| Formula | Symmetry | System | measured | Theory | Remark | Calculated band-gap energy [eV] |
|---|---|---|---|---|---|---|
| AgInTe2 | R3m | - | AgInTe2 (I-42d): band gap 1.0 eV (approximate) | WC | - | 0.00 |
| YNi2Al | P63/mmc | on the lattice of ScNi2Al | - | LAK | - | 0.00 |
| FeO | Cmcm | - | - | r2SCAN | doubtful: the cell's symmetry or starting geometry may have kept it from a lower structure | 0.00 |
| BAl5N4P2 | P3m1 | - | - | HSE06 | - | 0.00 |
| LaBiAl2O6 | I4mm | - | - | HSE06 | - | 4.32 |
| AlSiTe3 | C2/m | - | - | DSH | - | 1.81 |
| SrRhIrGe2 | I-4m2 | - | - | HSE06 | - | 0.00 |
| stannite Cu2CdSnSe4 | - | - | band gap 0.89 eV | HSE06 | - | 0.61 |
| La2Mn2O3Se2 | I4/mmm | - | optical gap 1.56 eV (single crystal, dark exciton) | HSE06 | - | 2.56 |
| ordered AlP0.5As0.5 | P2_1/m | - | - | evGW0@r²SCAN | - | 0.97 |
| Ba2Zn4Bi3P | C222 | - | - | HSEsol | - | 0.00 |
| FrNa2AsS4 | I-42m | - | - | LDA | - | 1.83 |
| Y3Pt2NiGa3 | P-62m | - | - | HSE06 | - | 0.00 |
| MgZn5Se4Te2 | P3m1 | - | - | SCAN0 | - | 2.51 |
| AlB2-type ZrB2 | P6/mmm | - | - | HSE12s | - | 0.00 |
| ZrTiPt | Imma | - | - | vdW-DF2 | - | 0.00 |
| löllingite (FeAs2) | - | - | band gap 0.2 eV (marcasite, single crystal, electrical resistivity) | HSE06 | - | 1.32 |
| Hf2WAl3 | R-3m | +1.5% axial strain in the [0001] direction | - | PBEsol | - | 0.00 |
| BeHg3S4 | I-42m | - | - | r²SCAN+D3(BJ)-ATM | - | 0.82 |
| Pd3Zn | Pm-3m | - | - | mTASK | - | 0.00 |
| ZrWN2 | P-6m2 | - | - | LDA | - | 0.00 |
| LaNiSn2Ge | I4mm | - | - | HSE06 | - | 0.00 |
| ordered Mg0.2Cd0.8O | I4/m | (100)-plane biaxial strain: +2% | - | LDA | - | 0.00 |
| BaAg2TiF8 | P2/m | +1.5% (100) biaxial strain, out-of-plane dimension fixed | - | HSE06 | - | 3.94 |
| stannite Cu2CdSiTe4 | I-42m | -3% uniaxial strain along [100] | - | sX-LDA | - | 1.24 |
| RhCu | R-3m | - | - | HSE06 | - | 0.00 |
| NbNi2Zn | P4/mmm | - | - | HSE06 | - | 0.00 |
| Cs2NaAlCl6 | Fm-3m | - | - | AM05 | - | 4.03 |
| MoRu3 | P6_3/mmc | - | - | HSE06 | - | 0.00 |
| CsZnAgSe2 | Cmme | - | - | DSH | - | 3.53 |
| YIn3GaN5 | R3m | - | - | HSE06 | - | 1.20 |
| AgZn2AlSe4 | I-42m | - | - | DD-RSH-CAM | - | 2.74 |